orthorhombic Mg2Cd3Hg3Se8 (P222), neutral native Se interstitial, 32-atom host supercell by PBE => largest shift of a host atom 1.044 Å
AlGaSeS, two-dimensional structure by r²SCAN (remark: doubtful) => ionization potential 5.67 eV
cadmium selenochromite spinel by PBEsol => Poisson's ratio (Hill average) 0.347, longitudinal speed of sound in a polycrystal 4.355 km/s, transverse speed of sound in a polycrystal 2.106 km/s, elastic Debye temperature 252.5 K [expt.: Debye temperature 237 K (polycrystal, calorimetric, low-temperature heat capacity)]
T′-neodymium copper oxide (I4/mmm) by MACE-MPA-0 (machine-learned potential) => formation energy -2.72 eV/atom
alpha-ThSi2-type lanthanum disilicide(100), thickness t = 8.7 Å by PBE => computed band gap 0.00 eV [expt.: bulk LaSi2 (I41/amd): band gap 0 eV (a metal, no gap)]
tetragonal Ba4HfZrPb2O12 (I4/mmm) by HSE06 (remark: doubtful: it includes the strain energy of another functional's geometry) => energy of mixing from Ba2ZrPbO6 and Ba2HfPbO6 in the P4/mmm structure -0.215 meV/atom
trigonal Sn3CGe2(11-20) (P3m1), thickness t = 8.1 Å by PBEsol => ionization potential 4.37 eV
alpha-SnO (P4/nmm), Cu substituting for Sn, 1 in 16 by rVV10 => substitution energy 2.00 eV